Computed values

We ran EAM (force field) on Ru and found that its mean atomic volume is 14 Å³ per atom. In experiments on it, the volume is 13.55 Å³/atom (diffraction).
When Ca$_2$BiVO$_6$ [I4/m] is calculated with DFT-PBE, the mean atomic volume is 13 Å³ per atom.
When ZnCuO$_2$ [P4mm] is calculated with rev-vdW-DF2, the mean atomic volume is 12 Å³ per atom.
We ran revTPSS on VO$_2$ [Pmc2$_1$] (+4.5% (001) biaxial strain) (remark: not the ground state) and found that its mean atomic volume is 11 Å³ per atom. Experiment gives unstrained VO2 (P21/c) a volume of 9.84 Å³/atom (diffraction).
When L12 PdAu3 [Pm-3m] is calculated with DFT-r2SCAN, the mean atomic volume is 17 Å³ per atom.
We ran DFT (LDA) on CdSnSe$_2$ [P-6m2] (under an applied pressure of 6 GPa) and found that its mean atomic volume is 26 Å³ per atom.
When RuCoNi [P2$_1$/m] (+1% (100) biaxial strain) is calculated with CHGNet 0.3.0 (machine-learned potential), the mean atomic volume is 12 Å³ per atom.
We ran CHGNet 0.3.0 (machine-learned potential) on B2 MgSc and found that its mean atomic volume is 23 Å³ per atom.
When Ag$_2$NiSn [Fm-3m] (under an applied pressure of 12 GPa) is calculated with DFT (LDA), the mean atomic volume is 15 Å³ per atom.
When MoReTe$_4$ [P-6m2] (under an applied pressure of 4 GPa) is calculated with rev-vdW-DF2, the mean atomic volume is 23 Å³ per atom.
When WMoS2Se2 [P-6m2] (+2% uniaxial strain along [1-100]) is calculated with PBE+D3(BJ), the mean atomic volume is 19 Å³ per atom.
We ran optB86b-vdW on CdMn$_3$Te$_4$ [P-3m1] (under an applied pressure of 6 GPa) and found that its mean atomic volume is 22 Å³ per atom.
We ran DFT-PBEsol on Hf$_3$Zr$_2$C$_4$N [R3m] and found that its mean atomic volume is 12 Å³ per atom.
We ran PET-OMAD-S (machine-learned potential) on hexagonal LaCl$_3$ and found that its mean atomic volume is 27 Å³ per atom.
When LuGaO$_3$ [C2/m] is calculated with SevenNet-0 (machine-learned potential), the mean atomic volume is 13 Å³ per atom.
When Ni$_4$GeSi [P-6m2] (under an applied pressure of 3 GPa) is calculated with DFT-PBE, the mean atomic volume is 11 Å³ per atom.
We ran AM05 on tetragonal PbTiO$_3$ [P4mm] (remark: doubtful: it relaxed to a cell whose proportions differ from the given one's by over 8%) and found that its mean atomic volume is 13 Å³ per atom. Experiment gives PbTiO3 (P4mm) a volume of 12.67 Å³/atom (158 K, diffraction).
We ran rev-vdW-DF2 on AlB$_5$As$_6$ [Amm2] and found that its mean atomic volume is 20 Å³ per atom.
When KLaTi$_2$O$_6$ [Fm-3m] is calculated with AM05, the mean atomic volume is 12 Å³ per atom.
We ran rev-vdW-DF2 on Ge$_2$SbBiS$_5$ [P3m1] and found that its mean atomic volume is 23 Å³ per atom.
We ran Stillinger-Weber (force field) on Hg$_7$ZnSe$_3$Te$_5$ [R3m] (+1.5% (0001) biaxial strain) and found that its mean atomic volume is 31 Å³ per atom.
We ran DFT (LDA) on InAlGa2N3P [Pm] and found that its mean atomic volume is 14 Å³ per atom.
When TiN (-0.75% uniaxial strain parallel to [110]) is calculated with DFT-PBEsol, the mean atomic volume is 9 Å³ per atom. As measured, unstrained TiN (Fm-3m) has a volume of 9.49 Å³/atom (diffraction).
We ran DFT-PBE on TaW$_2$ [I4/mmm] and found that its mean atomic volume is 17 Å³ per atom.